First-principles data

DFT (r2SCAN) predicts that ZnIn2SiN4 (space group I-42m) (same cell size and shape as ZnIn2GeN4) (remark: without LO-TO splitting) has a highest Γ-point phonon frequency of 739 cm⁻¹.
r²SCAN+D3(BJ) predicts that lanthanum(II) bromide (LaBr2) (space group R3m) (remark: without LO-TO splitting) has a highest Γ-point phonon frequency of 183 cm⁻¹.
HSE06+D3(BJ) predicts that TiSnPtS6 (space group R3) (+2.4% biaxial strain in (0001), no Poisson relaxation) (remark: without LO-TO splitting) has a highest Γ-point phonon frequency of 334 cm⁻¹.
MACE-MPA-0 (machine-learned potential) predicts that ordered Hf0.5Zr0.5RuSb (space group P-4m2) (remark: without LO-TO splitting) has a highest Γ-point phonon frequency of 217 cm⁻¹.
DFT (r2SCAN) gives ScTlGeI6 (space group P312) (remark: without LO-TO splitting) a highest Γ-point phonon frequency of 208 cm⁻¹.
hybrid DFT (HSE06) predicts that PbPdPt2O6 (space group Cmmm) (remark: without LO-TO splitting) has a highest Γ-point phonon frequency of 717 cm⁻¹.
DFT (r2SCAN) predicts that La6InAgZn4 (space group I4/mmm) (+2.4% [001] uniaxial strain, lateral dimensions fixed) (remark: without LO-TO splitting) has a highest Γ-point phonon frequency of 124 cm⁻¹.
DFT (PBEsol) gives silver vanadium trioxide (AgVO3) (space group Cm) (remark: without LO-TO splitting) a highest Γ-point phonon frequency of 938 cm⁻¹. In experiments on AgVO3 (C2/c), the highest zone-centre phonon is 930 cm⁻¹ (powder, ATR-FTIR).
DFT (r2SCAN) predicts that Mg3Pb4S7 (space group R-3m) (remark: without LO-TO splitting) has a highest Γ-point phonon frequency of 332 cm⁻¹.
vdW-DF-C09 predicts that SrPb2Bi (space group P4/mmm) ((110) biaxial strain, ε = +0.8%) (remark: doubtful: the differences between the cells may be largely numerical noise or rounding; without LO-TO splitting) has a highest Γ-point phonon frequency of 132 cm⁻¹.
DFT (PBEsol) predicts that ScCu2GaO4 (space group P-3m1) (at 8 GPa) (remark: without LO-TO splitting) has a highest Γ-point phonon frequency of 787 cm⁻¹.
DFT (PBEsol) predicts that BaMg2Sb2 (space group P-3m1) (remark: without LO-TO splitting) has a highest Γ-point phonon frequency of 237 cm⁻¹.
DFT (LDA) predicts that AlPGeS (space group P3m1) (same cell size and shape as AlPSiS) (remark: without LO-TO splitting) has a highest Γ-point phonon frequency of 462 cm⁻¹.
DFT (PBEsol) gives HfSiO4 (space group I41/amd) (-1% biaxial strain in the (100) plane) (remark: without LO-TO splitting) a highest Γ-point phonon frequency of 1031 cm⁻¹. As measured, unstrained HfSiO4 (I41/amd) has a highest zone-centre phonon of 1022 cm⁻¹ (powder, Raman spectroscopy).
PET-OMat-S (machine-learned potential) predicts that Sn2Pb2CGe3 (space group Pmm2) (remark: without LO-TO splitting) has a highest Γ-point phonon frequency of 387 cm⁻¹.
PET-MAD-S 1.6 (machine-learned potential) predicts that Ga5AlN5As (space group P3m1) (remark: without LO-TO splitting) has a highest Γ-point phonon frequency of 776 cm⁻¹.
HISS gives silver tetraiodocadmate (Ag2CdI4) (space group I-42m) (+2.4% biaxial strain in (100), no Poisson relaxation) (remark: without LO-TO splitting) a highest Γ-point phonon frequency of 139 cm⁻¹.
DFT (LDA) predicts that palladium diselenide (PdSe2) (space group P21/c) ((001) biaxial strain, ε = +1%) (remark: without LO-TO splitting) has a highest Γ-point phonon frequency of 236 cm⁻¹. In experiments on unstrained PdSe2 (orthorhombic puckered pentagonal layered, Pbca), the highest zone-centre phonon is 271.5 cm⁻¹ (300 K, Raman).
DFT (r2SCAN) gives CuNb2Sb3 (space group P-4m2) (+1.5% [001] uniaxial strain, lateral dimensions fixed) (remark: without LO-TO splitting) a highest Γ-point phonon frequency of 214 cm⁻¹.
MACE-MPA-0 (machine-learned potential) gives HfTi4Mn (space group C2/m) (remark: without LO-TO splitting) a highest Γ-point phonon frequency of 221 cm⁻¹.
DFT (r2SCAN) predicts that ordered BeSnP1.5As0.5 (space group C2) ((001) biaxial strain, ε = -2.4%) (remark: without LO-TO splitting) has a highest Γ-point phonon frequency of 608 cm⁻¹.
rVV10 predicts that InSbS4 (space group P2/m) (remark: without LO-TO splitting) has a highest Γ-point phonon frequency of 309 cm⁻¹.
DFT (r2SCAN) gives ordered Ba0.5Sr0.5O2 (space group Cmmm) (remark: without LO-TO splitting) a highest Γ-point phonon frequency of 928 cm⁻¹.
PET-OMAD-S (machine-learned potential) gives Zr3PdPt2Zn3In3 (space group Imm2) (remark: without LO-TO splitting) a highest Γ-point phonon frequency of 205 cm⁻¹.
DFT (r2SCAN) gives CdAl3N (space group Pm-3m) (remark: without LO-TO splitting) a highest Γ-point phonon frequency of 402 cm⁻¹.
PET-OMAD-S+D3(BJ) (machine-learned potential) predicts that Sn2TiS2Se4 (space group P3m1) (remark: without LO-TO splitting) has a highest Γ-point phonon frequency of 328 cm⁻¹.
DFT (PBEsol) predicts that K2Ca2BiAs (space group P4mm) (+1.5% biaxial strain in (001), no Poisson relaxation) (remark: without LO-TO splitting) has a highest Γ-point phonon frequency of 200 cm⁻¹.
SevenNet-l3i5 (machine-learned potential) gives BaCu2Te2 (space group P-3m1) (remark: without LO-TO splitting) a highest Γ-point phonon frequency of 134 cm⁻¹.
SevenNet-l3i5 (machine-learned potential) predicts that Sr2CuS3 (space group Immm) (remark: without LO-TO splitting) has a highest Γ-point phonon frequency of 245 cm⁻¹.
DFT (r2SCAN) predicts that strontium disulfide (SrS2) (space group I4/mcm) (remark: without LO-TO splitting) has a highest Γ-point phonon frequency of 487 cm⁻¹. As measured, SrS2 (C2/c) has a highest zone-centre phonon of 474 cm⁻¹ (nanostructure, Raman).
MACE-MPA-0 (machine-learned potential) gives CuCdAlS3 (space group Cm) ((001) biaxial strain, ε = -1%) (remark: without LO-TO splitting) a highest Γ-point phonon frequency of 435 cm⁻¹.
hybrid DFT (HSE06) predicts that ordered Cd0.5Hg0.25Zn0.25Se (space group Cm) ((001) biaxial strain, ε = -1.6%) (remark: without LO-TO splitting) has a highest Γ-point phonon frequency of 209 cm⁻¹.